Calculated properties

| compound | symmetry | theory | remark | result | observed |
|---|---|---|---|---|---|
| Li4PdSbO6 | C2 | r2SCAN | - | nearest neighbours (Sb–O) 1.97 Å; nearest neighbours (Pd–O) 2.01 Å; nearest neighbours (Li–O) 2.07 Å | - |
| YCaB12 | #123 | r2SCAN | metallic, and in good metals electrons carry most of the heat | bulk over shear modulus 1.79; longitudinal sound speed 9.73 km/s; transverse sound speed 5.51 km/s; mean sound speed 6.13 km/s; Debye temperature 849 K; minimum lattice thermal conductivity 2.5 W/(m K) | - |
| Na3Mg2FeO6 | C2/m | HSE06 | - | calculated band gap 2.40 eV | - |
| Sn2Au2Ba | #129 | r2SCAN | - | electrons per atom (filled shells, Sn 5p) 3.1; band centre from the Fermi level (filled shells, Sn 5p) -2.82 eV | - |
| In2Rh2Ca | #127 | r2SCAN | - | resistivity times mean free path along worst axis 19.8 ×10⁻¹⁶ Ω m² | - |
| NaNpO4H2 | #19 | r2SCAN+U | - | volume 11.2 Å³ per atom | volume 11.45 Å³/atom (298 K, diffraction) |
| Ce3Pb5Sn2 | Cmmm | r2SCAN | - | formation energy -0.58 eV per atom | - |
| AuPtZr | #63 | r2SCAN | - | volume 18.1 Å³ per atom | - |
| Ca3Ac2Sb3O14 | C2/m | r2SCAN | - | formation energy -2.58 eV per atom | - |
| Ni8CoY3 | #166 | r2SCAN | - | elastic constant (C11) 218 GPa; elastic constant (C12) 113 GPa; elastic constant (C13) 86.7 GPa; elastic constant (C33) 228 GPa; elastic constant (C44) 43.6 GPa; elastic constant (C14) 2.5 GPa | - |
| PaLa6O12 | #148 | r2SCAN | - | Curie temperature 77 K; mean field temperature 112 K; Curie Weiss temperature 112 K; magnon bandwidth 703 meV | - |
| NaKTeCl6 | #149 | r2SCAN shifted to the HSE06 gap + SOC | - | onset of direct absorption at 1 per μm 3.51 eV; calculated onset above band gap 0.05 eV; onset of direct absorption at 10 per μm 3.55 eV; direct absorption at 589 nm 0.00 per μm; efficiency of an ideal solar cell 0.5 μm thick by direct absorption 1.2 % | - |
| scandium trialuminide | #194 | r2SCAN | - | formation energy -0.43 eV per atom | ScAl3 (L12 ordered cubic, Pm-3m): formation enthalpy -174 kJ/mol (300 K) |
| ZnMg4Ca2 | #166 | r2SCAN | elastically unstable | elastic constant (C11) 71.8 GPa; elastic constant (C12) 18.8 GPa; elastic constant (C13) 10.6 GPa; elastic constant (C33) 74.9 GPa; elastic constant (C44) -0.1 GPa; elastic constant (C14) 7.5 GPa | - |
| BiAg2LaO2Se2 | #99 | r2SCAN | - | density 7.98 g/cm³ | - |
| Ir5Ni5La2 | #47 | r2SCAN | - | unscreened plasma energy of free electrons 3.75 eV; least unscreened plasma energy over polarisations 3.33 eV; lowest plasmon 13.46 eV; plasmonic quality −ε1/ε2 at 633 nm 0.32; sunlight absorbed by an opaque piece 32 %; daylight through a 10 nm film 16 % | - |
| RhInSn | F-43m | r2SCAN | - | mean Bader basin volume (Rh) 21.4 Å³; mean Bader basin volume (In) 19.4 Å³; mean Bader basin volume (Sn) 22.1 Å³ | - |
| CaHfAs2O8 | #12 | r2SCAN | - | mean electron effective mass 0.86 electron masses | - |
| AgLaCaTe2Se | #63 | r2SCAN+rVV10 | - | distance to the next valence band 0.19 eV | - |
| Y6SiS5 | #12 | r2SCAN | - | elastic constant (C44) 75.7 GPa; elastic constant (C55) 75.9 GPa; elastic constant (C66) 57.1 GPa; elastic constant (C15) -25.7 GPa; elastic constant (C25) 25.0 GPa; elastic constant (C35) 0.2 GPa | - |
| Al2CuZr5 | #55 | r2SCAN | - | states at the Fermi level 0.87 per eV per atom | - |
| Al9Rh2Y | #141 | r2SCAN | - | absorption of a small sphere in water (400 to 700 nm) 12 μm²/μm³; absorption of a small sphere in water (700 to 1350 nm) 4.1 μm²/μm³ | - |
| RbMnAlTe3 | Cmcm | r2SCAN+rVV10 shifted to the HSE06 gap | - | refractive index at long wavelengths 2.52; electronic permittivity 6.33; refractive index at 589 nm 2.74; birefringence at long wavelengths 0.196; birefringence at 589 nm 0.293; onset of direct absorption at 1 per μm 2.59 eV | - |
| LiNiPa2S5 | Cmc21 | r2SCAN | - | resistivity times mean free path along worst axis 144 ×10⁻¹⁶ Ω m²; spin polarisation of current -17 % | - |
| C18H14Cl2OTi | #2 | r2SCAN+rVV10 | - | mean Bader charge (Ti) 2.00 e; mean Bader charge (H) 0.07 e; mean Bader charge (C) -0.04 e; mean Bader charge (O) -1.17 e; mean Bader charge (Cl) -0.61 e | - |
| TaCoNi4 | F-43m | r2SCAN | - | wavelength (dip in reflectance) 460 nm; reflectance (dip in reflectance) 52 % | - |
| CdMgLi2Cl6 | #146 | r2SCAN shifted to the HSE06 gap | - | refractive index at 589 nm (across c) 1.79; refractive index at 589 nm (along c) 1.78 | - |
| AlScSr2S5 | #36 | r2SCAN | - | mean Bader charge (Sr) 1.55 e; mean Bader charge (Sc) 1.88 e; mean Bader charge (Al) 2.34 e; mean Bader charge (S) -1.47 e | - |
| NdIr2B2 | Fddd | r2SCAN | - | formation energy -0.83 eV per atom | - |
| V2SnSrO8 | #164 | r2SCAN | - | electrons per atom (filled shells, Sn 5s) 0.5; band centre from the valence band top (filled shells, Sn 5s) -6.65 eV; electrons per atom (filled shells, Sn 5p) 0.8; band centre from the valence band top (filled shells, Sn 5p) -4.23 eV; electrons per atom (filled shells, V 3d) 2.9; band centre from the valence band top (filled shells, V 3d) -2.94 eV | - |
| Zn2Ag4Mg2Ba3 | #164 | r2SCAN | - | plasma frequency 3.77 eV; rms Fermi velocity 5.09 ×10⁵ m/s; resistivity times mean free path 20.9 ×10⁻¹⁶ Ω m²; lowest plasma frequency 3.08 eV; highest plasma frequency 4.07 eV; resistivity times mean free path along best axis 17.8 ×10⁻¹⁶ Ω m² | - |
| Na2UO9P2 | #33 | r2SCAN | - | hole mass (along c) 1.6 m_e; hole mass (along a) 2.6 m_e; hole mass (along b) 26 m_e | - |